Computed values

- tetragonal Mo3V4Ti in P4/mmm, tetragonal, neutral Ti antisite on the vanadium site (Ti_V), 32-atom cell: r²SCAN (remark: doubtful: the result may have an error that comes from the set-up or the analysis) mean radial displacement of the defect's first coordination shell (positive outward) 0.021 Å
- tetragonal AgLa2Sr in P4mm, tetragonal: HSE03 density of states within about 0.2 eV of the Fermi energy 1.166 states/eV per atom
- MnSb2O6 in P-31m: r²SCAN+rVV10 calculated largest eigenvalue gap in the neighborhood of the Fermi level 0.938 eV, calculated electronic gap between occupied and empty levels 0.938 eV [experiment: MnSb2O6 (P321): band gap = 1.78 eV (nanostructure, photoacoustic spectroscopy)]
- InAlGa2P3Sb in Pm: r²SCAN (remark: doubtful: the gap is so narrow that the bands may be crossed or inverted) calculated energy band gap 0.1 eV
- AuSb2S2 in P21/m, sheet, 1 layer: HSE calculated energy band gap 0.0 eV
- rhombohedral GaTi6C in R-3, rhombohedral: LDA calculated energy band gap 0.0 eV
- Ba2Se3S in P1, As substituting for Se (site 2 of 3), 1 in 18: DD-PBE0 calculated largest eigenvalue gap in the neighborhood of the Fermi level 1.362 eV, calculated electronic gap between occupied and empty levels 1.362 eV, net spin magnetisation per cell 1 μB, maximum local spin moment 0.295 μB
- MgCd3Zn2O6 in R3, Ag substituting for Cd, 1 in 12: HSE calculated largest eigenvalue gap in the neighborhood of the Fermi level 1.295 eV, calculated electronic gap between occupied and empty levels 1.295 eV, net spin magnetisation per cell 1 μB, maximum local spin moment 0.384 μB
- Bi2NiF8, neutral missing F atom (v_F) (next to 1 Ni) in a sheet, 33-atom cell: r²SCAN out-of-plane distance between the outermost atoms 2.905 Å, mean radial displacement of the defect's first coordination shell (positive outward) -0.079 Å, maximum atomic displacement in the host lattice 0.149 Å
- monoclinic RhSrO4 in C2/c, monoclinic: MACE-MPA-0 (machine-learned potential) formation energy per atom -1.5 eV per atom
- B2 InY in Pm-3m, cubic, substitutional Hf impurity at the Y site (Hf_Y), 1 in 16: r²SCAN+D3(BJ)-ATM+SOC substitution energy E_sub 1.5 eV
- cubic Cu4I3Cl in P-43m, cubic: GFN1-xTB (tight binding) atomic volume 27 A^3/atom
- tetragonal Ir8Ta in I4/mmm, tetragonal, (100) face, 8.2 Å film: GGA-PBEsol surface energy γ 3.4 J m⁻²
- CaAuAl4Ge2 in R-3m, neutral Ge-on-Au antisite, 32-atom cell, from the pure elements: r²SCAN+SOC E_f 2.0 eV
- BiCuCa, (110)-oriented slab, about 9 Å thick, with Sr for the outermost Ca: GGA-PBEsol avg. NN distance r_NN 2.786 Å, out-of-plane distance between the outermost atoms 7.533 Å, d_NN between a substituted site and the rest of the film 2.968 Å
- orthorhombic Ag2MgTeSe4 in Imma, orthorhombic, substitutional In impurity at the Mg site (In_Mg), 1 in 4: LDA density of states within about 0.4 eV of the Fermi energy 0.237 states/eV per atom
- rhombohedral Sn2AuSb in R-3m, rhombohedral, (11-20) face, 6.3 Å film: TM density of states within about 0.2 eV of the Fermi energy 0.497 states/eV per atom
- trigonal CoRuSrO6 in P312, trigonal, neutral F at an interstitial site (F_i), 27-atom cell: GGA-PBEsol net spin magnetisation per cell 2.001 μB, maximum local spin moment 0.556 μB
- tetragonal Ga6ZnMg in P4/mmm, tetragonal, substitutional Sn impurity at the Ga site (Sn_Ga) (next to 8 Ga, 2 Mg and 2 Zn), 1 in 24: LDA (remark: doubtful: it includes the strain energy of another functional's geometry) substitution energy E_sub 0.2 eV
- tetragonal Pd8Te in I4/mmm, tetragonal, (110) face, 11.7 Å film: HISS work function 5.0 eV
- 1T-SiTe2 in P-3m1, trigonal, substitutional Ni impurity at the Si site (Ni_Si), 1 in 9: rVV10 (remark: doubtful) density of states within about 0.4 eV of the Fermi energy 0.482 states/eV per atom
- rhombohedral Cd4MgTe5 in R3m, rhombohedral, substitutional As impurity at the Te site (As_Te) (site 5 of 5), 1 in 20: HSE substitution energy E_sub 2.1 eV
- hexagonal Ir3Ca5O12 in P-62m, hexagonal, substitutional Ga impurity at the Ca site (Ga_Ca) (6-fold site), 1 in 10: TM (remark: doubtful: it includes the strain energy of another functional's geometry) substitution energy E_sub 3.8 eV
- Cu2Ga2Te3S in C2: LDA (remark: doubtful: it includes the strain energy of another functional's geometry) mixing energy relative to CuGaTe2 and CuGaS2 in the I-42d structure 24.40 meV atom⁻¹
- rhombohedral Bi6PbPtI12 in R-3, rhombohedral: HSE06+D3(BJ) calculated largest eigenvalue gap in the neighborhood of the Fermi level 1.779 eV, calculated electronic gap between occupied and empty levels 1.779 eV
- orthorhombic PtLaMg2 in Cmcm, orthorhombic, substitutional Li impurity at the Mg site (Li_Mg), 1 in 12: r²SCAN+SOC (remark: doubtful: it includes the strain energy of another functional's geometry) substitution energy E_sub 0.4 eV
- monoclinic Fe2SiGe in P2_1, monoclinic: HSE density of states within about 0.4 eV of the Fermi energy 0.272 states/eV per atom, degree of spin polarisation around E_F -8.21 %, maximum local spin moment 2.225 μB
- tetragonal InNi2Pu2 in P4/mbm, tetragonal, neutral Ni antisite on the Pu site (Ni_Pu), 30-atom cell, from the pure elements: GGA-PBEsol (remark: not the ground state) E_f 1.8 eV
- Fe3Ge in Fm-3m, (110) surface, 8.0 Å film: PBEsol+SOC (remark: doubtful: it includes the strain energy of another functional's geometry) surface energy γ 2.2 J m⁻²
- tetragonal In2ZnRh2 in P4/mbm, tetragonal, neutral missing In atom (v_In), 30-atom cell: r²SCAN mean radial displacement of the defect's first coordination shell (positive outward) -0.022 Å, maximum atomic displacement in the host lattice 0.255 Å
- CaTiSb2 in R-3m: r²SCAN density of states within about 0.4 eV of the Fermi energy 0.403 states/eV per atom
- B2 ZnSc in Pm-3m, cubic, (110) face, 4.7 Å film: LDA density of states within about 0.2 eV of the Fermi energy 1.531 states/eV per atom